Simulation summary

DFT-HSE06 gives Mo4IrRhNi2 in P4/mmm a volume of 13.6 Å³ per atom.
DFT-r2SCAN gives LuAl2Ga6 in P6/mmm a volume of 17.7 Å³ per atom.
MACE-MPA-0 (machine-learned potential) gives SrWF6 in R-3m a volume of 14.6 Å³ per atom.
DFT-r2SCAN gives CdIn2GeBi4 in I-42m a density of 7.076 g/cm³, a mean distance to the nearest neighbour of 2.822 Å, a lattice constant a of 6.692 Å, a lattice constant c of 13.11 Å and a mean distance from the Bi site to its 4 nearest neighbours of 2.879 Å.
N12-SX gives NaHg2GaS4 in I-42m (on the lattice of AgHg2GaS4) a calculated band gap of 1.99 eV.
DFT-PBEsol gives Mn4Co2GaSi in P-4m2 (+1.2% biaxial strain in the (001) plane) (remark: doubtful) a volume of 11.1 Å³ per atom.
M06-SX predicts that Al5N3PAs in Imm2 has a calculated band gap of 0.72 eV.
DFT-HSE06 gives Mg3RuPd2Pb3 in P-62m a density of states within about 0.2 eV of the Fermi level of 0.365 states/eV per atom.
DFT-PBEsol predicts that C13H11Br2N2Sb in Cm (-1% biaxial strain in the (001) plane) (remark: doubtful: the cell may not be fully relaxed) has an electron effective mass of 3.28 electron masses.
PET-OMAD-S (machine-learned potential) gives Mg5RhAg in P4/mmm a shear modulus (Hill average) of 26.79 GPa, a Young's modulus (Hill average) of 69.35 GPa, an elastic constant C11 of 98.35 GPa, an elastic constant C12 of 26.35 GPa, an elastic constant C13 of 46.50 GPa and an elastic constant C33 of 71.34 GPa.
DFT-HSE06 predicts that CuGeF6 in R-3 has a magnetic moment of 0.12 μB per atom.
DFT-PBEsol gives Mn6ZnSnN2 in P4/mmm (+1% uniaxial strain along [100]) a density of states within about 0.2 eV of the Fermi level of 0.770 states/eV per atom, a spin polarisation near the Fermi level of -28.29 %, a largest spin moment on one atom of 1.076 μB, an energy relative to the unstrained cell of 1.355 meV/atom and a uniaxial stress, positive in tension of 3.911 GPa.
DFT-PBEsol gives hemusite (Cu6SnMoS8) (at 6 GPa) an electron effective mass of 0.18 electron masses.
SevenNet-0 (machine-learned potential) gives SrIn2SnO6 in R-3 a bulk modulus of 89 GPa.
LAK gives LaY2RhPd2Sn3 in Amm2 a reflectance at 589 nm of 46.28 %, a refractive index at 589 nm of 3.532, an extinction coefficient at 589 nm of 2.400, a refractive index at 193 nm of 1.209 and an extinction coefficient at 193 nm of 1.993.
DFT-r2SCAN gives Sr2TeSeV4O16 in C2/m (at 6 GPa) a calculated band gap of 1.31 eV.
DFT-HSE06 gives Ca2MoO5 in C2 a calculated band gap of 4.54 eV.
DD-r2SCANH predicts that NaC9H7O7 in P-1 has a calculated band gap of 6.16 eV.
DFT-PBEsol gives SnGeAs2 in I-42d a density of states within about 0.2 eV of the Fermi level of 0.310 states/eV per atom.
DFT-HSE06 gives EuPt in P6_3/mmc a calculated band gap of 0.00 eV.
PET-MAD-S 1.6 (machine-learned potential) gives MoP in P-6m2 (+1% biaxial strain in the (11-20) plane) a volume of 14.6 Å³ per atom. In the lab, unstrained MoP (P-6m2) shows a volume of 14.35 Å³/atom (diffraction).
DFT-r2SCAN gives Sc2MnCuIn4 in Amm2 a density of states within about 0.2 eV of the Fermi level of 0.587 states/eV per atom, a spin polarisation near the Fermi level of -43.94 % and a largest spin moment on one atom of 3.388 μB.
DFT-r2SCAN predicts that BaBi2O6 in C2/c has a hole mass (harmonic mean over directions) of 2.016 m_e.
r2SCAN+rVV10 predicts that C10H14O4Pt in P-1 (remark: doubtful) has an electron effective mass of 2.57 electron masses.